DFT results

rhombohedral LaAlO₃ (R3̄c, rhombohedral), Be replacing Al, 1 in every 8 substituted by r²SCAN+D3(BJ) → computed widest gap near the Fermi level 4.350 eV, computed gap between filled and empty levels 0.000 eV; vs lab value: undoped LaAlO3 (R-3c): band gap 5.6 eV (single crystal, optical measurement)
β1-Cu₃Al (Fm3̄m, cubic), Hg replacing Al, 1 in every 8 substituted by PET-OMat-S (machine-learned potential) → substitution energy 1.51 eV
Ti₄CrPd₃ (P4/mmm, tetragonal), (1 1 0)-oriented surface, 8.3 Å slab by MACE-MPA-0 (machine-learned potential) → surface energy 1.72 J/m²
PtNi₂CuAl₄ (P4mm, tetragonal) by DFT (r2SCAN) → density of states within about 0.4 eV of the Fermi level 0.330 states/eV per atom